PET-OMAD-S (machine-learned potential) run on Ge4SSe3 (P4/mmm) finished: Hill-averaged shear modulus GH = 31.58 GPa, VRH Young's modulus = 81.35 GPa, elastic constant C11 = 105.9 GPa, elastic constant C12 = 71.27 GPa, elastic constant C13 = 13.63 GPa, elastic constant C33 = 166.7 GPa
PET-OMAD-S+D3(BJ) (machine-learned potential) run on ScB7N8 (Cm) finished: Hill-averaged shear modulus GH = 80.21 GPa, VRH Young's modulus = 204.9 GPa, Poisson's ratio (Voigt–Reuss–Hill average) = 0.278
SevenNet-l3i5 (machine-learned potential) run on tetragonal Cs2I3Rb (I4/mmm) finished: Hill-averaged shear modulus GH = 2.51 GPa, VRH Young's modulus = 6.81 GPa, elastic constant C11 = 11.49 GPa, elastic constant C12 = 9.86 GPa, elastic constant C13 = 2.57 GPa, elastic constant C33 = 18.78 GPa
PET-OMat-S (machine-learned potential) run on ErYGaCd (F-43m) finished: Hill-averaged shear modulus GH = 29.12 GPa, VRH Young's modulus = 75.38 GPa, elastic constant C11 = 79.54 GPa, elastic constant C12 = 51.87 GPa, elastic constant C44 = 47.68 GPa, Poisson's ratio (Voigt–Reuss–Hill average) = 0.294
PBE run on trigonal CdHg2Te3 (P3m1) (remark: doubtful: the k-mesh, or the interpolation on it, may be too coarse) finished: Hill-averaged shear modulus GH = 10.59 GPa, VRH Young's modulus = 28.83 GPa, elastic constant C11 = 52.06 GPa, elastic constant C12 = 28.73 GPa, elastic constant C44 = 9.31 GPa, Poisson's ratio (Voigt–Reuss–Hill average) = 0.361
PET-MAD-S 1.6+D3(BJ) (machine-learned potential) run on Janus SSeSn (P3m1) finished: Hill-averaged shear modulus GH = 20.51 GPa, VRH Young's modulus = 52.11 GPa, elastic constant C11 = 116.2 GPa, elastic constant C12 = 41.69 GPa, elastic constant C13 = 14.33 GPa, elastic constant C33 = 35.58 GPa
PET-OMat-S (machine-learned potential) run on cubic C3Cr4N (Pm-3m), on the lattice of Nb4C3N finished: Hill-averaged shear modulus GH = 43.12 GPa, VRH Young's modulus = 115.5 GPa, elastic constant C11 = 121.7 GPa, elastic constant C12 = 118.8 GPa, elastic constant C44 = 136.9 GPa
PET-OMat-S (machine-learned potential) run on tetragonal O2SeSrTa (P4/mmm) finished: Hill-averaged shear modulus GH = 42.80 GPa, VRH Young's modulus = 114.2 GPa, elastic constant C11 = 288.6 GPa, elastic constant C12 = 113.5 GPa, elastic constant C13 = 36.89 GPa, elastic constant C33 = 156.6 GPa
rigid-ion Morse (force field) run on rhombohedral O4SiSn (R-3m) finished: Hill-averaged shear modulus GH = 22.54 GPa, VRH Young's modulus = 62.78 GPa, elastic constant C11 = 139.2 GPa, elastic constant C12 = 83.09 GPa, elastic constant C13 = 70.46 GPa, elastic constant C33 = 152.0 GPa
PBE+D3(BJ) run on 3R-MoS2 (R3m) finished: Hill-averaged shear modulus GH = 46.23 GPa, VRH Young's modulus = 111.4 GPa, elastic constant C11 = 234.0 GPa, elastic constant C12 = 57.23 GPa, elastic constant C13 = 15.50 GPa [experiment: MoS2 (phase not stated): Young's modulus 270 GPa (ultrathin 2D layer)]
PBE run on monoclinic Hg2Te3Zn (C2) finished: Hill-averaged shear modulus GH = 10.55 GPa, VRH Young's modulus = 25.86 GPa, Poisson's ratio (Voigt–Reuss–Hill average) = 0.225, polycrystalline P-wave velocity = 2.008 km/s, transverse wave speed cT in a polycrystalline solid = 1.196 km/s
PBE run on cubic BN (F-43m) finished: Hill-averaged shear modulus GH = 382.5 GPa, VRH Young's modulus = 856.0 GPa, elastic constant C11 = 782.2 GPa, elastic constant C12 = 170.6 GPa, elastic constant C44 = 444.2 GPa [experiment: shear modulus 405 GPa (cubic, polycrystal, 298 K, binderless sintered, grain size 2-12 um), Young's modulus 846 GPa (cubic, 298 K), C11 820 GPa (cubic, 298 K), C12 190 GPa, C44 480 GPa]
MACE-MPA-0 (machine-learned potential) run on orthorhombic MoN2V (Pmm2) finished: Hill-averaged shear modulus GH = 146.7 GPa, VRH Young's modulus = 384.6 GPa, Poisson's ratio (Voigt–Reuss–Hill average) = 0.311, polycrystalline P-wave velocity = 8.308 km/s, transverse wave speed cT in a polycrystalline solid = 4.355 km/s, Debye temperature ΘD from the average sound velocity = 687.5 K
MACE-MPA-0 (machine-learned potential) run on cubic perovskite BaO3Sn finished: Hill-averaged shear modulus GH = 83.01 GPa, VRH Young's modulus = 206.1 GPa, elastic constant C11 = 246.6 GPa, elastic constant C12 = 76.01 GPa, elastic constant C44 = 81.51 GPa, Poisson's ratio (Voigt–Reuss–Hill average) = 0.241 [experiment: shear modulus 99.9 GPa (ceramic, 298 K, 95% dense), Young's modulus 244 GPa (cubic, ceramic), Poisson's ratio 0.22 (ceramic, 298 K, 95% dense, derived from measured E and G)]
PET-OMat-S (machine-learned potential) run on orthorhombic Li2O7P2Pt (Imma) finished: Hill-averaged shear modulus GH = 26.40 GPa, VRH Young's modulus = 63.17 GPa, Poisson's ratio (Voigt–Reuss–Hill average) = 0.196, polycrystalline P-wave velocity = 4.146 km/s, transverse wave speed cT in a polycrystalline solid = 2.549 km/s, Debye temperature ΘD from the average sound velocity = 355.8 K
PET-OMat-S (machine-learned potential) run on LuCo3P2 (P6/mmm) finished: Hill-averaged shear modulus GH = 86.85 GPa, VRH Young's modulus = 223.6 GPa, elastic constant C11 = 288.1 GPa, elastic constant C12 = 94.09 GPa, elastic constant C13 = 113.9 GPa, elastic constant C33 = 374.4 GPa